According to PBE, ScZn₂Se₃F in P6̄m2, no. 187 has a calculated smallest valence-to-conduction band gap at the same k-point of 1.279 eV.
At the PBE level, Hg2AgF3 in P-3m1 shows a ΔHf of -1.10 eV per atom.
According to PBEsol, Si5Ge3 in P-43m has a Hill shear modulus of 58.11 GPa, a VRH-averaged elastic modulus E of 141.8 GPa, an elastic constant C11 of 142.4 GPa, an elastic constant C12 of 55.15 GPa and an elastic constant C44 of 70.39 GPa.
At the PET-MAD-S 1.6+D3(BJ) (machine-learned potential) level, thortveitite-type In2Ge2O7 in C2/m (at 6 GPa) shows a volume of 12.4 A^3/atom. Experiment gives In2Ge2O7 (C2/m) at ambient pressure a volume of 12.54 Å³/atom (diffraction).
At the PBEsol level, NbZrCN in P4/mmm, no. 123 (at a pressure of 16 GPa) shows a ΔV/V0 of -4.850 %.
According to PBEsol, RbAgO in I4/mmm, no. 139 (starting from the I4/mmm structure) has a volume of 23.9 A^3/atom. When it is measured, the volume is 23.74 Å³/atom (diffraction).
At the PBE level, δ-H₃AlO₃ shows an a-axis lattice constant of 5.127 Å, a b of 5.165 Å, a length of lattice vector c of 7.305 Å, a density ρ of 2.678 g/cm^3 and an average nearest-neighbour interatomic distance of 1.134 Å. In experiments on it, a = 5.063 Å (neutron diffraction, on the paper's own axes). In experiments on H3AlO3 (gibbsite, P21/c), the density is 2.4 g/cm³ (specific gravity).
At the PET-OMat-S (machine-learned potential) level, YbSnWO₆ in P4mm, no. 99 shows a lowest Γ-point phonon frequency excluding acoustic modes (imaginary reported as negative) of -92.06 1/cm.
According to PBEsol, HgPbBi₂ in P3m1, no. 156 has a calculated band gap of 0.00 eV.
According to WC, RuPdGe in P4/nmm, no. 129 has an average DOS within approximately ±0.2 eV of the Fermi level of 1.263 states/eV per atom.
According to PBEsol, GaAlN2 in Cm (+2% biaxial strain in the (100) plane) has a strain energy per atom of 9.672 meV atom⁻¹ and a half-trace of the in-plane stress tensor (compression negative) of 7.072 GPa.
At the PBE+D3(BJ) level, GeSiP₂ in P3m1, no. 156 (remark: doubtful) shows an effective mass of electrons of 0.34 mₑ.